Calculated properties

- ZnCoTe₂ (space group R3m), -1.5% axial strain in the [11̄00] direction: PBEsol average transverse strain 0.524 %
- MnFePd6 (space group P4/mmm): vdW-DF density of states within about 0.2 eV of the Fermi energy 0.677 states/eV per atom, spin polarization near the Fermi level -25.09 %, highest spin moment of any atom 3.811 μ_B
- Cs4WTeO6 (space group P3), +4.5% shear strain between [1-100] and [11-20]: PBE (remark: doubtful) electron effective mass 3.28 m0
- HfSO₅ (space group Pnma): SevenNet-l3i5 (machine-learned potential) (remark: without LO-TO splitting) highest phonon wavenumber at q = 0 (without LO–TO splitting) 1147 cm⁻¹
- Mo₂WGeSi₅ (space group Cm), -1.2% axial strain in the [010] direction: LDA density of states within about 0.2 eV of the Fermi energy 0.097 states/eV per atom
- GaSb₄As₅ (space group Cm): PBEsol formation energy 0.1 eV/atom
- ordered Li₃OCl₀.₅Br₀.₅ (space group P4/mmm): LDA static dielectric constant κ 13
- HfTiCO (space group R3m), constrained to the TiHfCN lattice: PBEsol mean nearest-neighbour distance 2.167 Å, average O-site bond length (6 nearest neighbors) 2.266 Å
- NiIrSi₂ (space group Pmn2₁): LDA mean atomic volume 13 A^3/atom
- SiC (silicon carbide) (space group I2₁2₁2₁): r2SCAN polycrystalline shear modulus in the Voigt-Reuss-Hill approximation 139.0 GPa, Young's modulus (Voigt–Reuss–Hill average) 335.2 GPa, Voigt-Reuss-Hill Poisson ratio ν_VRH 0.206, empirically estimated Vickers hardness 20.99 GPa, polycrystalline P-wave velocity 11.12 km/s, aggregate shear-wave velocity V_S 6.772 km/s; vs experiment: SiC (hexagonal (α)): shear modulus 192 GPa (ceramic, 293 K, high purity, hot-pressed powder); SiC (phase not stated): Young's modulus 400 GPa (fiber), Poisson's ratio 0.16 (ceramic, hot pressed), Knoop hardness 2480 kgf/mm² (nominal value), longitudinal speed of sound 12200 m/s (ceramic, ultrasonic pulse-echo), transverse speed of sound 7220 m/s (ceramic, sintered plate, average of nine points, ultrasonic pulse-echo)
- Sn₃Ti₂S₁₀ (space group C2/m), +0.75% axial strain in the [010] direction: rev-vdW-DF2 mean atomic volume 22 A^3/atom
- ordered PbSnSTe₀.₅Se₀.₅ (space group Pmm2), biaxially strained by +1% in the (001) plane: PBE unit cell dimension a 4.325 Å, lattice parameter b 6.216 Å, c-axis length 18.09 Å, crystal density 6.298 g/cc, mean nearest-neighbour distance 2.909 Å, minimum distance from Se to its nearest neighbors 3.018 Å
- MoFe2B4 (space group Immm), +1.5% biaxial strain in the (100) plane: PBE mean atomic volume 8 A^3/atom; vs experiment: unstrained MoFe2B4 (Immm): volume 8.47 Å³/atom (diffraction)
- WTiV2O8 (space group Pm), +5.4% shear strain between [010] and [001]: PBE net magnetic moment μ 0.3 μB per atom
- Cu₁₀HfSr (space group P6/mmm): PBEsol unit cell dimension a 4.933 Å, c-axis length 8.056 Å, crystal density 8.819 g/cc, mean nearest-neighbour distance 2.514 Å, minimum distance from Hf to its nearest neighbors 2.848 Å, distance from hafnium to the furthest atom in its first coordination sphere 3.159 Å
- LaLuO3 (space group P3m1), +1% biaxial strain in the (0001) plane: HSE06@PBE computed E_g 6.0 eV; vs experiment: unstrained LaLuO3 (perovskite, Pnma): optical gap 5.6 eV